CsRb2NbSe3Te in Cm; r²SCAN; volume 40 Å³/atom
Ca2Pt3Rh in R-3m; r²SCAN+SOC; volume 18 Å³/atom
Al2Au2SeS3 in #1; r²SCAN; volume 20 Å³/atom
PF3 in #40, at 1.5 GPa; HSE06+D3(BJ); volume 16 Å³/atom
In4HgSb4S in #160; TM; volume 33 Å³/atom
B3As2Sb in #119, +2% biaxial strain in the (001) plane; OFR2; volume 16 Å³/atom
CaCsAs in #129; GGA-PBEsol; volume 36 Å³/atom
delafossite CuGaO2 in R-3m, -0.8% uniaxial strain along [0001]; GGA-PBEsol; volume 11 Å³/atom; vs observed: unstrained CuGaO2 (R-3m): volume 11.32 Å³/atom (diffraction)
L12 AgCu3 in Pm-3m; EAM (force field); volume 14 Å³/atom
HfNbMoN3 in P312; optB86b-vdW; volume 11 Å³/atom
PbW2P in #35; r²SCAN; volume 18 Å³/atom
Al3InAs2Sb2 in #160, +3% biaxial strain in the (0001) plane; r²SCAN+SOC; volume 29 Å³/atom
GaRu2V in #225; SCAN; volume 13 Å³/atom
cubic perovskite TaKO3; GGA-PBEsol; volume 13 Å³/atom; vs observed: volume 12.69 Å³/atom (298 K, diffraction)
Mg2Si in Fm-3m; HSE; volume 21 Å³/atom; vs observed: volume 21.34 Å³/atom (diffraction)
ordered MgS0.5Te0.5 in #160, +4.5% biaxial strain in the (0001) plane; PET-MAD-S 1.6 (machine-learned potential); volume 29 Å³/atom
AlCu2 in #164; r²SCAN+SOC; volume 12 Å³/atom
B4N2AsP in #6, at 1.5 GPa; GFN1-xTB (tight binding); volume 9 Å³/atom
MnV2Ti in #71; HSEsol; volume 13 Å³/atom
CuIrHf in #63; rev-vdW-DF2; volume 16 Å³/atom
IrPdTi2La in #107; MS-B86bl; volume 20 Å³/atom
InNb3 in #123; vdW-DF3-opt1; volume 18 Å³/atom; vs observed: InNb3 (Pm-3n): volume 18.64 Å³/atom (diffraction)
AlIn4AsN2Sb2 in #8; GGA-PBEsol; volume 23 Å³/atom
Tl2HSeBr in #11; r²SCAN; volume 28 Å³/atom
ZrAuIn in F-43m, -2.25% biaxial strain in the (111) plane; GGA-PBEsol; volume 21 Å³/atom
Mg4P6Sb12S in #217; HSE; volume 32 Å³/atom
AlAuZr in #194, -3% uniaxial strain along [11-20]; PET-OMAD-S (machine-learned potential); volume 18 Å³/atom
Ga5InSb3As3 in #156; optB88-vdW; volume 28 Å³/atom
SnPtScLi in #216, +2% biaxial strain in the (001) plane; r²SCAN; volume 17 Å³/atom
ZnBeTeS in #6; r²SCAN; volume 21 Å³/atom
SnHgAgCuSe4 in #82; DFT-LDA; volume 25 Å³/atom
NbCsNa2O4 in #121; MACE-MPA-0 (machine-learned potential); volume 19 Å³/atom